First-principles data

NaCuO2 [C2/m, no. 12] was studied in r2SCAN, where its V/N equals 11.5 Å³/atom. In experiments on NaCuO2 (C2/m), the volume is 11.45 Å³/atom (diffraction).

Within r²SCAN+rVV10, AgPb2InS4 [P2/m] is found to have a V/N of 22.6 Å³/atom.

Within r2SCAN, HfS2 [R-3m, no. 166] is found to have a V/N of 26.1 Å³/atom.

Within r²SCAN+rVV10, SiI2 [P-3m1, no. 164] is found to have a V/N of 34.1 Å³/atom.

Within r²SCAN+rVV10, PtNbNBr4 [P4, no. 75] is found to have a V/N of 26.9 Å³/atom.

AgZn3 [P63/mmc, no. 194] was studied in r2SCAN, where its V/N equals 14.8 Å³/atom.

Cs2K7O3I3 [Cmmm, no. 65] was studied in r²SCAN+rVV10, where its V/N equals 31.6 Å³/atom.

ZrIrBi [F-43m] was studied in r2SCAN, where its V/N equals 22.3 Å³/atom.

Within r2SCAN, AuSb8 [P-1, no. 2] is found to have a V/N of 29.5 Å³/atom.

tetragonal KBH4 was studied in r²SCAN+rVV10, where its V/N equals 11.6 Å³/atom. Measurements on it find a volume of 12.01 Å³/atom (diffraction).

SmCo2N2 [I4/mmm, no. 139] was studied in PBEsol, where its V/N equals 10.8 Å³/atom.

Within r2SCAN, SnSe [P213, no. 198] is found to have a V/N of 28.7 Å³/atom. Experiment gives SnSe (Fm-3m) a volume of 27.27 Å³/atom (diffraction).